Simulation summary

PBEsol gives Cd2ZnCuSc3Si2 [Amm2] a DOS within ~0.4 eV of EF of 0.366 states/eV per atom and a mixing energy relative to Sc3CuZn3Si2 and Sc3CuCd3Si2 in the P-62m structure of 3.859 meV/atom.
DD-r2SCANH predicts that Zr3GeO8 [I-42m] has a calculated max. energy gap near EF of 6.484 eV and a calculated ε(lowest unoccupied) − ε(highest occupied) of 6.484 eV.
LDA predicts that neutral Ni on the Zn site (Ni_{Zn}) in Al2ZnNi2 [P4/mbm] (30-atom cell) has a DOS within ~0.4 eV of EF of 0.323 states/eV per atom.
r2SCAN gives a neutral missing Mg atom (v_{Mg}) (site 2 of 3) in NiCrMg6O8 [P4/mmm] (32-atom cell) an average outward movement of the atoms coordinating the defect site of 0.114 Å and a largest host-atom relaxation distance of 0.144 Å.
optB88-vdW gives RbBrF2(11-20) surface [R-3m] (6.8 Å film) an ionization energy of 5.9 eV.
LDA predicts that Pt4Ir3CoSi4 [I-42m] has a calculated E_gap of 0.0 eV.
r2SCAN+SOC gives CuHfSc(110) surface [I4mm] (11.1 Å film) a DOS within ~0.2 eV of EF of 1.007 states/eV per atom.
HSE06+D3 predicts that a two-dimensional structure of Sb2AsSe2 [C2/m] (1 layer) has a calculated E_gap of 1.2 eV.
r2SCAN gives ZrAuGa [F-43m] an electron effective mass of 0.45 m0.
WC gives AuAgRb2H6(100) surface [I4/mmm] (11.7 Å film) an ionization energy of 4.7 eV.
PET-OMat-S (machine-learned potential) predicts that Ni6PdCo5 [Cmmm] has a V/N of 11 Å³/atom.
HSE06 gives Al2ZnCu2 [Pmmn] a DOS within ~0.2 eV of EF of 0.194 states/eV per atom.
HSE06 gives a neutral missing In atom (v_{In}) in InLa7 [Fm-3m] (32-atom cell, La-rich) (remark: doubtful: it includes the strain energy of another functional's geometry) an E_form of 1.0 eV.
PBEsol predicts that Mn2Ge [P-62m] has a compression modulus of 147 GPa.
rev-vdW-DF2 predicts that Sn-site Ga (Ga_{Sn}) in SnPtCa [P31m] (1 in 9) has a DOS within ~0.4 eV of EF of 0.477 states/eV per atom.
LDA gives ordered GaTe0.5Se0.5 [P3m1] an electron effective mass of 0.11 m0.
Experimentally, bulk ZrO2 (P21/c) has a band gap of 5.5 eV. HISS+SOC predicts that the (001) surface of ZrO2 [C2/m] (13.0 Å film) has a calculated E_gap of 6.6 eV.
optB88-vdW predicts that neutral Cu on the Sn site (Cu_{Sn}) in SnCuPd2 [P4/mmm] (32-atom cell) (remark: doubtful: the average over energy may be far from the value at the Fermi level itself, and can even change the other way) has a DOS within ~0.4 eV of EF of 0.341 states/eV per atom.
MACE-MPA-0 (machine-learned potential) predicts that ordered Pd5Zn0.25Cd0.75 [I4/mmm] has a compression modulus of 138 GPa.
r2SCAN+D3(BJ) predicts that ZnLiCl3 [Cmc2_1] has a hole effective mass (harmonic mean over directions) of 1.348 m0.
PBEsol gives the (010) surface of YSc2Hf3N6 [C2/m] (4.8 Å film) a work function Φ of 3.0 eV.
MACE-MPA-0 (machine-learned potential) predicts that Ni2MoSi3 [R3m] has an E_form of -0.2 eV per atom.
rev-vdW-DF2 gives BiIn2Sr [Pmmn] (remark: doubtful: it includes the strain energy of another functional's geometry) an E_form of -0.4 eV per atom.
MACE-MPA-0 (machine-learned potential) gives Si substituting for Ga (site 2 of 3) in Ga3Al5As7Sb [Cm] (1 in 6) a substitution energy of 0.8 eV.
HSE06 gives Sc-site Ca (Ca_{Sc}) (site 2 of 2) in ordered Sc0.5In0.5N [P3m1] (1 in 8) a calculated max. energy gap near EF of 1.718 eV, a calculated ε(lowest unoccupied) − ε(highest occupied) of 0.000 eV, a net μ_spin per cell of 1 μ_B and a max. atomic spin moment ms of 0.213 μ_B.
When CaF2 (Fm-3m) is measured, the ionisation energy is 11.96 eV (printed as work function, counted from valence band top). r2SCAN+D4 gives CaF2(311) surface [Fm-3m] (6.5 Å film) an ionization energy of 8.4 eV.
HSE06 predicts that Co-site Ca (Ca_{Co}) in Heusler Co2MnSi (1 in 16) has a DOS within ~0.4 eV of EF of 0.300 states/eV per atom, a spin polarization near the Fermi level of -7.63 %, a net μ_spin per cell of 46.02 μ_B and a max. atomic spin moment ms of 3.661 μ_B.
PBEsol+DMFT predicts that PdMoTa2 [P4/mmm] has a calculated E_gap of 0.0 eV.
r2SCAN gives RuMoGe4(010) surface [P2_1/m] (7.0 Å film) a DOS within ~0.2 eV of EF of 0.351 states/eV per atom.
r2SCAN predicts that Mg3Y3PtSi2 [P-62m] has a DOS within ~0.4 eV of EF of 0.349 states/eV per atom.
PBEsol predicts that the (11-20) surface of TbCuGe [P63mc] (4.2 Å film) has a mean nearest-neighbour (NN) spacing of 2.519 Å, an extent of the slab's atomic coordinates along the surface normal of 2.165 Å and a shortest nearest-neighbor distance of 2.431 Å.
PBEsol predicts that Ga2Sr3P4 [C2/c] has an E_form of -0.9 eV per atom.